ordered NbMoS1.5Se2.5 in P3m1 | GFN1-xTB (tight binding) | volume: 18.0 Å³ per atom
KLiTa2O6 in R3, at 9 GPa | GGA-PBEsol | calculated energy gap: 2.96 eV
Ba2ScNbO6 in Pmm2 | HSE | calculated energy gap: 2.48 eV
Ti3CrMo2N6 in P-6, +1.5% biaxial strain in the (0001) plane | AM05 | magnetization M: 0.03 μ_B/atom
ScTaO4 in Cmmm | GGA-PBE | calculated energy gap: 2.55 eV
ordered In0.5Al0.5N in R-3m, +1% biaxial strain in the (0001) plane | GGA-PBEsol | strain energy: 3.064 meV/atom | average in-plane stress (tensile positive): 4.856 GPa
cubic perovskite CaMoO3 in Pm-3m, at 3 GPa | GGA-PBE | volume: 12.2 Å³ per atom; vs expt.: CaMoO3 (Pnma) at ambient pressure: volume = 11.84 Å³/atom (diffraction)
FeCo2NiB4 in Pm, -4.5% biaxial strain in the (100) plane | GGA-PBE | maximum distance from Ni to its first-shell neighbors: 2.193 angstrom | ε⊥ (normal to the (100) plane): 4.702 %
CuBiSbCl in P3m1 | PBE+D3(BJ) | electron effective mass: 0.30 m0
BaGe2O5 in P-1 | r²SCAN | electron effective mass: 0.33 m0
alpha-cristobalite SiO2, at 5 GPa | non-SCC DFTB (tight binding) | volume: 10.6 Å³ per atom; vs expt.: SiO2 (P41212) at ambient pressure: volume = 14.40 Å³/atom (338 K, diffraction)
TiSiO4 in P2, -2.4% uniaxial strain along [010] | GGA-PBEsol | strain energy: 2.237 meV/atom | σ (uniaxial, tension positive): -1.780 GPa
PtPd2NiGe2 in P-4m2 | GGA-PBE | mean density of states in a window of roughly ±0.2 eV centred on EF: 0.178 states/eV per atom
RuO4 in C2/c, +1.6% uniaxial strain along [001] | r2SCAN+D3(BJ) (remark: doubtful) | orientationally averaged effective hole mass (harmonic average): 4.550 m0
LiCa2BiO4 in P4/mmm | MACE-MPA-0 (machine-learned potential) | volume: 15.0 Å³ per atom
Fe4Ta2O9 in P-3c1, -1.5% biaxial strain in the (0001) plane | GGA-PBE | magnetization M: 1.07 μ_B/atom
1T-HfSe2 in P-3m1 | GW (G0W0 from PBE) | calculated Eg^dir: 2.209 eV; vs expt.: smallest direct gap = 2.02 eV (1T, reflectivity)
AgLiSO4 in P63 | GGA-PBE | volumetric mass density: 3.720 g cm⁻³ | average nearest-neighbor distance: 1.704 angstrom | lattice parameter a: 5.055 angstrom | unit-cell parameter c: 8.506 angstrom | mean bond length between the Ag site and its 9 nearest neighbours: 2.832 angstrom
hexagonal WO3 in P6/mmm | LAK (remark: doubtful: it includes the strain energy of another functional's geometry) | structural energy difference relative to the Im-3 form: 8.96 meV/atom
ordered CoGe0.25Si0.75 in R3, -1% biaxial strain in the (0001) plane | GGA-PBEsol | strain energy: 2.907 meV/atom | average in-plane stress (tensile positive): -4.290 GPa
ordered Hf0.5Zr0.5O2 in P21/c | GGA-PBEsol | calculated energy gap: 3.68 eV
Ta2NbCN2 in Amm2 | rev-vdW-DF2 | calculated energy gap: 0.00 eV
hexagonal Y2O3 in P-3m1 | GGA-PBE | calculated Eg^dir: 4.450 eV; vs expt.: Y2O3 (Ia-3): band gap = 5.5 eV
Hf2ZrC3 in Cmcm, -0.8% biaxial strain in the (001) plane | PET-OMat-S (machine-learned potential) | strain energy: 2.823 meV/atom | average in-plane stress (tensile positive): -4.474 GPa